Simulation summary

compound  space group  theory  B0 [GPa]  expt.
AgScO2  P63/mmc  r2SCAN+rVV10  141  -
GaZr3Te3  P21/m  GGA-PBEsol  62  -
zirconium nickel germanide (ZrNi2Ge3)  I4/mmm  r²SCAN  145  -
alpha-Cu(IO3)2  -  r2SCAN+U  37  -
PdAg2Sn4 intermetallic  C2/m  r2SCAN+rVV10  74  -
ScNi2Ge  P63/mmc  r²SCAN  144  -
SrLaZnRuO6  P2_1  r²SCAN  156  -
scandium platinum silicide (Sc2Pt3Si5)  Cmc2_1  r²SCAN  156  -
dolomite CaMg(CO3)2  R-3  r2SCAN+rVV10  103  bulk modulus = 94.8 GPa (Voigt-Reuss-Hill average of ultrasonic constants)
magnesium zinc oxide (MgZn2O3)  Cmc2_1  r2SCAN+rVV10  144  -
mercury zinc iron selenide (Hg8Zn3FeSe12)  P1  r2SCAN+rVV10  57  -
lead indium iodide (Pb2InI5)  I4/mcm  r2SCAN+rVV10  21  -
Sr6Bi3O2  I4/mmm  r2SCAN+rVV10  42  -
spinel ZnGa2O4  Fd-3m  r2SCAN+rVV10  202  bulk modulus = 233 GPa (spinel)
C6H7NBrCl  Pca2_1  r2SCAN+rVV10  16  -
barium magnesium phosphide (Ba2Mg2P3)  C2/m  r2SCAN+rVV10  51  -
HfZrRh2 intermetallic  Cmcm  r²SCAN  181  -
Li2IrO3  P-1  r²SCAN  130  Li2IrO3 (C2/m): bulk modulus = 106 GPa (single crystal, synchrotron single-crystal XRD to 3.8 GPa)
thallium copper zirconium selenide (Tl2Cu2Zr3Se8)  C2/m  r2SCAN+rVV10  38  -
barium terbium nickel oxide (BaTb2NiO5)  Immm  r2SCAN+U  145  -
BaCo2Ge2  I4/mmm  r²SCAN  58  -
paramontroseite VO2  -  r²SCAN  88  VO2 (monoclinic M1, P21/c): bulk modulus = 194 GPa (single crystal, 300 K, single-crystal XRD equation of state)
LiZnGe  P-6m2  r2SCAN+rVV10  61  -
BaAg5 intermetallic  P6/mmm  r²SCAN  63  -